According to hybrid DFT (HSE06), Al5InP2As4 (P3m1) has a lowest photon energy hν with α ≥ 10 μm⁻¹ of 3.307 eV, a reflectance R at λ = 589 nm of 26.79 %, a n at 589 nm of 3.146, an extinction coefficient κ (λ = 589 nm) of 0.012, a n at 193 nm of 1.814 and an extinction coefficient κ (λ = 193 nm) of 2.990. According to HSE06@PBE, Ga2SeS (R3m) has a calculated smallest direct gap of 2.067 eV. According to hybrid DFT (HSE06), TiAgGa (P63/mmc) (+1.5% biaxial strain in the (0001) plane) has a DOS near EF (about ±0.2 eV) of 0.579 states/eV per atom. At the PET-MAD-S 1.6 (machine-learned potential) level, TiVMo2N4 (P3m1) shows a formation enthalpy of -1.0 eV per atom. At the hybrid DFT (HSE06) level, NaCu2VS4 (P-42m) (+2.4% uniaxial strain along [110]) shows a CBM effective mass of 2.77 mₑ. According to DFT (PBEsol), Si5CSn4 (R3m) (biaxially strained by -0.5% in the (11-20) plane) has a DOS near EF (about ±0.2 eV) of 0.098 states/eV per atom, a strain energy of 0.574 meV per atom and an average in-plane stress (tensile positive) of -0.752 GPa. According to PET-MAD-S 1.6 (machine-learned potential), Rb2Pb3Te5 (C2/m) (in the Rb2Ge3Te5 lattice) has a bulk elastic modulus of 23 GPa. At the DFT (PBEsol) level, Mo3Pt5 (P4/mmm) shows a formation enthalpy of -0.3 eV per atom. According to PBEsol+D3(BJ), AgCN (P6mm) (remark: doubtful: it relaxed to a cell whose proportions differ from the given one's by over 8%) has a frequency of the lowest Γ-point optical mode (negative values denote imaginary frequencies) of 156.9 cm^-1. According to DFT (r2SCAN), Cd2Hg2SeTe3 (Amm2) has a lattice parameter a of 4.583 Å, a cell length b of 9.169 Å, a unit-cell edge length c of 12.89 Å, a density of 6.670 g/cm³ and a mean NN distance of 2.757 Å. Measurements on unstrained BaCu2S2 (Pnma) find a volume of 19.67 Å³/atom (diffraction). According to PET-MAD-S 1.6 (machine-learned potential), β-BaCu2S2 (under uniaxial strain of +1.5% in the [110] direction) has a volume per atom of 19 Å3/atom. According to hybrid DFT (HSE06), Zr3Pd4In2 (P-3m1) (at 3 GPa) has a volume per atom of 18 Å3/atom. According to r2SCAN+D3(BJ), C12H12S4 (P21/c) (pressure: 1 GPa) has a frequency of the lowest Γ-point optical mode (negative values denote imaginary frequencies) of 23.39 cm^-1. At the DFT (r2SCAN) level, Ir2Co8Ni (C2/m) shows a formation enthalpy of 0.0 eV per atom. According to hybrid DFT (HSE06), Cd3ZnS2Te2 (R3m) (biaxially strained by -1% in the (0001) plane) has a calculated smallest direct gap of 0.908 eV, a strain energy of 1.658 meV per atom and an average in-plane stress (tensile positive) of -0.937 GPa. As measured, PbO (Pbcm) has a band gap of 2.7 eV (at an unstated temperature). According to hybrid DFT (HSE06), β-PbO (Pbcm) has a calculated Eg of 3.0 eV. At the MACE-MPA-0 (machine-learned potential) level, CdSiN2 (R-3m) shows a formation enthalpy of 0.4 eV per atom. At the SevenNet-0 (machine-learned potential) level, Pt3Ir2Al (Cmmm) (remark: without LO-TO splitting) shows an ω_max(Γ) of 286 cm^-1. According to PET-MAD-S 1.6 (machine-learned potential), In2GaAs3 (Immm) has a volume per atom of 22 Å3/atom. According to PET-OMat-S (machine-learned potential), TiNiGe (P-6m2) has a frequency of the lowest Γ-point optical mode (negative values denote imaginary frequencies) of 107.4 cm^-1. According to WC, PdAuAl2 (P-3m1) has a calculated Eg of 0.0 eV. In experiments on C (R-3m) at ambient pressure, the volume is 8.74 Å³/atom (diffraction). According to vdW-DF-cx, 3R graphite (C) (pressure: 2 GPa) has a volume per atom of 8 Å3/atom. According to hybrid DFT (HSE06), MgLuCu2 (Cmcm) has a formation enthalpy of -0.1 eV per atom. At the hybrid DFT (HSE06) level, BiSbO2Se (Cmmm) (biaxially strained by -0.75% in the (001) plane) shows a calculated Eg of 0.5 eV. At the DFT (PBEsol) level, IrAgCu2Al4 (P3m1) (under uniaxial strain of -0.8% in the [0001] direction) shows a DOS near EF (about ±0.2 eV) of 0.235 states/eV per atom, a strain energy of 0.773 meV per atom and a uniaxial normal stress (compression negative) of -1.954 GPa. At the DFT-LDA level, Sn2TiTe2Se4 (C2/m) (biaxially strained by -3% in the (001) plane) shows a DOS near EF (about ±0.2 eV) of 0.588 states/eV per atom. According to SevenNet-0 (machine-learned potential), TiCoNiCu (Pmmm) has a volume per atom of 12 Å3/atom. At the PET-OMat-S (machine-learned potential) level, Na2IrF6 (P-31m) (pressure: 2.5 GPa) shows a volume per atom of 13 Å3/atom. According to hybrid DFT (HSE06), CaCuAuSn2 (Cm) (remark: doubtful: it includes the strain energy of another functional's geometry) has an energy relative to the P2/c ordering of -4.687 meV per atom. At the MACE-MPA-0 (machine-learned potential) level, Ti2TaCr (P4/mmm) shows a formation enthalpy of 0.1 eV per atom. According to DFT (r2SCAN), PbSn2S3 (Immm) has a volume per atom of 25 Å3/atom. Experiment gives SiO2 (P3221) a volume of 12.58 Å³/atom (298 K, diffraction). According to MACE-MPA-0 (machine-learned potential), SiO2 (C2/m) has a volume per atom of 8 Å3/atom.